DFT results

- orthorhombic Sr4SbNTe [No. 63]: hybrid DFT (HSE06) calculated band gap 1.2 eV
- tetragonal Pb2Rb3Br5Cl2 [No. 139]: hybrid DFT (HSE06) calculated band gap 2.6 eV
- rhombohedral VRb3Te3Se [No. 160]: r2SCAN+rVV10 calculated band gap 0.9 eV
- PdSe2O5 [C2/c]: hybrid DFT (HSE06) calculated band gap 2.9 eV
- rhombohedral MnLi2GeBr6 [No. 146]: hybrid DFT (HSE06) calculated band gap 3.8 eV
- monoclinic MgB2F8 [No. 12]: hybrid DFT (HSE06) calculated band gap 10.8 eV
- tetragonal LaMoO4 (lanthanum molybdenum oxide) [No. 125]: hybrid DFT (HSE06) calculated band gap 1.1 eV
- Na2Mo4O13 [P-1]: hybrid DFT (HSE06) calculated band gap 3.4 eV
- monoclinic C12H8Br2N2O2 [No. 14]: hybrid DFT (HSE06) calculated band gap 3.0 eV
- La3Pd20Si6 [Fm-3m]: DFT (r2SCAN) calculated band gap 0.0 eV
- rhombohedral Ba2LaBiO6 (barium lanthanum bismuth oxide) [No. 148]: hybrid DFT (HSE06) calculated band gap 3.6 eV [experiment: Ba2LaBiO6 (C2/m): band gap 1.6 eV (optical absorption)]
- monoclinic Rb3Ba2NpO6 (rubidium barium neptunium oxide) [No. 12]: hybrid DFT (HSE06) calculated band gap 2.9 eV
- monoclinic ordered Mg0.5Cd0.5S [No. 12]: hybrid DFT (HSE06) calculated band gap 3.1 eV
- orthorhombic K2SiP2 [No. 72]: hybrid DFT (HSE06) calculated band gap 2.0 eV
- trigonal CdGeIrO6 [No. 163]: hybrid DFT (HSE06) calculated band gap 1.6 eV
- monoclinic Ca5AgO6 (calcium silver oxide) [No. 12]: hybrid DFT (HSE06) calculated band gap 1.6 eV